LDA run on orthorhombic AuIn3 in Immm, no. 71 (remark: doubtful: it includes the strain energy of another functional's geometry) finished: enthalpy of formation = 0.0 eV atom⁻¹
GGA-PBE run on orthorhombic LuDy2Fe4Ge4 in Immm, no. 71 finished: unit cell dimension a = 4.156 Å, lattice parameter b = 6.721 Å, length of lattice vector c = 13.43 Å
GGA-PBE run on A15 V3Pt in Pm-3n, no. 223 finished: unit cell dimension a = 4.811 Å, ρ = 10.38 g/cc, average nearest-neighbor distance ⟨d_NN⟩ = 2.476 Å, distance from vanadium to the closest atom in its first coordination shell = 2.405 Å, longest V–neighbour distance in the first coordination sphere = 2.946 Å; vs measured: a = 4.817 Å (A15)
MACE-MPA-0 (machine-learned potential) run on rhombohedral Mg5SeTe4 in R3m, no. 160 finished: mean atomic volume = 33 Å3/atom
GGA-PBEsol run on Ga5Al5C6N2 in P3m1, +3.6% shear strain between [11-20] and [1-100] finished: E(ε) − E(0) = 5.177 meV atom⁻¹, shear stress = 3.919 GPa
GGA-PBE run on tetragonal ScGa2AlN4 in P-42m, no. 111 finished: calculated E_g^dir = 2.729 eV
RPBE run on rhombohedral Ba10N5ClBr4 in R-3m, no. 166 finished: calculated E_g^dir = 1.108 eV
LDA run on tetragonal ZrTi2N3 in I4/mmm, no. 139 finished: DOS near E_F (about ±0.2 eV) = 0.372 states/eV per atom
SCAN run on orthorhombic KCu2NbSe4 in Ama2, no. 40, under an applied pressure of 4 GPa (remark: doubtful) finished: harmonic mean of the directional hole effective masses = 0.913 m_0
HSE06@PBE run on MgPbO2, sheet, +1% biaxial strain in its plane (remark: doubtful) finished: IP = 5.1 eV
r²SCAN run on orthorhombic HYO2 in Pmn2_1, no. 31 finished: calculated E_g^dir = 5.590 eV
GGA-PBEsol run on monoclinic PdNi3Ge2Si2 in Pm, no. 6 finished: unit cell dimension a = 5.329 Å, lattice parameter b = 3.401 Å, length of lattice vector c = 5.823 Å, ρ = 7.614 g/cc, average nearest-neighbor distance ⟨d_NN⟩ = 2.332 Å, conventional unit-cell parameter β = 90.29 °
GGA-PBE run on rhombohedral Ga2PSb in R3m, no. 160, in the Ga2AsSb lattice finished: DOS near E_F (about ±0.2 eV) = 0.060 states/eV per atom
GGA-PBEsol run on Si2CGe in R3m finished: enthalpy of formation = 0.3 eV atom⁻¹
revPBE run on rhombohedral aluminum sulfide in R-3c, no. 167, (0001) plane strained biaxially by +3% finished: calculated E_g^dir = 2.539 eV; vs measured: unstrained Al2S3 (α, P61): band gap = 4.1 eV (300 K)
GGA-PBEsol run on BaCdMgTeO6 in F-43m (remark: without LO-TO splitting) finished: highest optical phonon frequency at Γ = 776 cm-1
HSE run on Cr2S3 in R-3, +2.4% uniaxial strain along [0001] finished: calculated E_g^dir = 1.262 eV, maximum site-projected spin moment = 2.617 μB; vs measured: unstrained Cr2S3 (R-3): band gap = 0.98 eV (powder, UV-Vis absorption); unstrained Cr2S3 (β, R-3): ordered moment = 1.36 μB (for Cr, 4.2 K, Cr II site)
PET-OMAD-S (machine-learned potential) run on hcp Hf in P63/mmc, -1% uniaxial strain along [11-20] finished: E(ε) − E(0) = 0.839 meV atom⁻¹, uniaxial stress σ (positive in tension) = -1.235 GPa
LDA run on orthorhombic Fe3CoPt3Ni5 in Pmm2, no. 25 finished: net spin moment = 1.2 μB/atom
GGA-PBEsol run on tetragonal BaCaTiO4 in I4mm, no. 107 finished: enthalpy of formation = -3.1 eV atom⁻¹
GGA-PBEsol run on orthorhombic In3AlN2P2 in Cmm2, no. 35 finished: calculated VBM–CBM gap = 0.0 eV
LDA run on rhombohedral Zn2N in R-3m, no. 166 finished: calculated VBM–CBM gap = 0.0 eV
r²SCAN run on monoclinic HfZrTi2O8 in P2, no. 3, uniaxial strain ∥ [010]: +0.5% finished: longest Zr–neighbour distance in the first coordination sphere = 2.165 Å
MACE-MPA-0 (machine-learned potential) run on trigonal Mg6SeTe5 in P3m1, no. 156 finished: polycrystalline shear modulus in the Voigt-Reuss-Hill approximation = 12.70 GPa, VRH Young's modulus = 34.33 GPa, C11 = 59.26 GPa, C12 = 30.14 GPa, C13 = 26.09 GPa, C33 = 64.52 GPa